Q: What does MS1 give for Co1 Mn1 [Pm-3m, #221] (+3% axial strain in the [001] direction)?
A: The volume is 11.5 Å³ per atom.

Q: What does PET-MAD-S 1.6+D3(BJ) (machine-learned potential) give for argon (Ar) [Fm-3m, #225] (at a pressure of 2 GPa)?
A: The volume is 28.8 Å³ per atom.

Task: estimate the PET-OMat-S (machine-learned potential) result for Nb5Mo [Cmmm].
Answer: volume 17.8 Å³ per atom

Q: What does SevenNet-l3i5 (machine-learned potential) give for mercury monoxide (HgO) [R3m, #160]?
A: The volume is 18.2 Å³ per atom.
In the lab, HgO (Imm2) shows a volume of 16.13 Å³/atom (diffraction).

Q: What does r²SCAN give for Hf4CoNi3Ge4 [I-42m] (-1% biaxial strain in the (001) plane)?
A: The volume is 15.1 Å³ per atom.

Q: What does HSE give for cadmium difluoride (CdF2) [Pnma, #62] ((010) plane strained biaxially by +3%)?
A: The volume is 12.9 Å³ per atom.
As measured, unstrained CdF2 (Fm-3m) has a volume of 13.03 Å³/atom (diffraction).

Q: What does SevenNet-0 (machine-learned potential) give for C1 N5 O2 Rb1 [Cc, #9]?
A: The volume is 16.8 Å³ per atom.
Measurements on it find a volume of 14.79 Å³/atom (100 K, diffraction).

Task: estimate the OFR2 result for indium(II) selenide (InSe) [I4/mmm, #139].
Answer: volume 24.4 Å³ per atom